First-principles data

pyrochlore Lu2V2O7 was studied in r2SCAN, where its ΔEf equals -3.21 eV/atom. Within r2SCAN, NiGeSe (space group Pca21) is found to have a bulk modulus of 113 GPa. Within r²SCAN0, CsIO3 (space group R3m) is found to have a calculated direct band gap of 5.45 eV, a calculated density of 5.04 g cm⁻³ and an energy above the lowest-energy combination of other phases of -84 meV/atom. In the lab, it shows a band gap of 4.2 eV (powder). In the lab, CsIO3 (phase not stated) shows a density of 4.934 g/cm³ (293 K). InAlO3 (indium aluminum oxide) (space group R3m) was studied in r2SCAN, where its net spin moment equals 0.00 Bohr magnetons per atom. Within r²SCAN+rVV10, NaTl3Be2F8 (space group P-3m1) is found to have a net spin moment of 0.00 Bohr magnetons per atom. Within r2SCAN, intermetallic Ni3In2 (space group R-3m) is found to have a ΔEf of -0.15 eV/atom. intermetallic Ti2NiAl3 (space group P6_3/mmc) was studied in PBE, where its cell volume per atom equals 15.0 Å3/atom. Within HSE06, K2NiCl6 (potassium nickel chloride) (space group P-3m1) is found to have a calculated direct band gap of 1.75 eV. Within r²SCAN+rVV10, CrVI6 (chromium vanadium iodide) (space group P-31m) is found to have a calculated density of 5.08 g cm⁻³, an energy above the lowest-energy combination of other phases of 32 meV/atom and a cohesive energy per atom of 2.82 eV/atom. Within r2SCAN, intermetallic Mn4PtGa3 (space group P4/mmm) is found to have a calculated energy band gap of 0.00 eV. Within r2SCAN, VCo2Cu (space group Fm-3m) is found to have a net spin moment of 0.00 Bohr magnetons per atom. BaOs2O6 (barium osmium oxide) (space group P-31m) was studied in HSE06, where its ΔEf equals -1.51 eV/atom. La2Cu2O5 (lanthanum copper oxide) (space group P4_2/m) was studied in r2SCAN, where its net spin moment equals 0.00 Bohr magnetons per atom. Within r²SCAN+U, K2NiF6 (potassium nickel fluoride) (space group Fm-3m) is found to have a calculated density of 3.21 g cm⁻³ and an energy above the lowest-energy combination of other phases of -106 meV/atom. Ba2NbMoO6 (barium niobium molybdenum oxide) (space group Fm-3m) was studied in HSE06, where its calculated density equals 6.81 g cm⁻³. Within r²SCAN+D4, SiCl3 (space group C2/m) is found to have a ΔEf of -1.37 eV/atom. Within HSE06, CsClO4 (space group P4/nbm) is found to have a calculated energy band gap of 7.36 eV. Sr3Cu2O4 (strontium copper oxide) (space group Amm2) was studied in HSE06, where its calculated energy band gap equals 3.04 eV. Within r2SCAN, Na2MnSiO4 (space group Pc) is found to have a net spin moment of 0.00 Bohr magnetons per atom. Within PBE, Er2RhGe2 (erbium rhodium germanide) (space group C2/m) (remark: 4f moments left out) is found to have a net spin moment of 0.00 Bohr magnetons per atom. Li5Mn2Ir7Ga6 (space group P-4m2) was studied in PBE, where its max. atomic moment equals 2.86 Bohr magnetons, its magnetization equals 0.00 T, its Fermi-level spin polarization magnitude equals 0.0 % and its ferromagnetic stabilization energy relative to the lowest competing magnetic order equals -146 meV per magnetic atom. an intermetallic NbTc(100) slab (space group Pm-3m) was studied in r2SCAN, where its vacuum work function equals 3.24 eV. NiMnS2 (nickel manganese sulfide) (space group Pmc2_1) was studied in HSE06, where its calculated direct band gap equals 1.16 eV. SrSn2Sb2 (strontium tin antimonide) (space group R-3m) (temperature: 300, doping: 20) was studied in r²SCAN with spin-orbit coupling, where its electron conductivity effective mass m*c (n = 10²⁰ cm⁻³, T = 300 K) equals 0.23 m_e, its (S²σ)_max for electron doping (CRTA, τ = 10 fs, T = 300 K) equals 19.3 μW/(cm K²), its best-axis power factor S²σ at optimal electron doping at 300 K for a relaxation time of 10 fs equals 25.0 μW/(cm K²) and its hole conductivity effective mass m*c (p = 10²⁰ cm⁻³, T = 300 K) equals 0.28 m_e. Within HSE06, Na9Sm6NbO16 (sodium samarium niobium oxide) (space group P2) is found to have a ΔEf of -2.61 eV/atom. Within r²SCAN+rVV10, Li2MnGeO4 (space group Pmn2_1) is found to have a calculated density of 3.90 g cm⁻³, an energy above the lowest-energy combination of other phases of 5 meV/atom and a cohesive energy per atom of 4.90 eV/atom. Within HSE06, rock-salt BaSe (space group Fm-3m) is found to have a calculated direct band gap of 3.07 eV. When it is measured, the smallest direct gap is 3.66 eV (NaCl structure, 2 K, at X). Within a study of an altermagnet's splitting in HSE06 (with r²SCAN's k-mesh correction), Li2MnS2 (lithium manganese sulfide) (space group I2_12_12_1) (remark: from a coarse k-mesh) is found to have a mean altermagnetic spin-splitting energy calculated with the HSE06 hybrid functional of 0.057 eV. Within PBEsol+U+V (U and V by linear response), MnMo2O4 (space group I41/amd) (element: Mo) is found to have a PBEsol+U+V band gap of 2.25 eV. LiPt2Be (space group P4/mmm) was studied in r2SCAN, where its calculated density equals 14.34 g cm⁻³, its cohesive energy per atom equals 4.89 eV/atom and its DOS at EF equals 0.227 per eV per atom. Within r²SCAN+rVV10, Sc2GeF8 (space group P4/nmm) is found to have a calculated energy band gap of 4.80 eV. CePtSi (cerium platinum silicide) (space group I4_1md) was studied in r2SCAN, where its calculated density equals 9.41 g cm⁻³, its energy above the lowest-energy combination of other phases equals -57 meV/atom, its cohesive energy per atom equals 5.98 eV/atom and its DOS at EF equals 1.01 per eV per atom.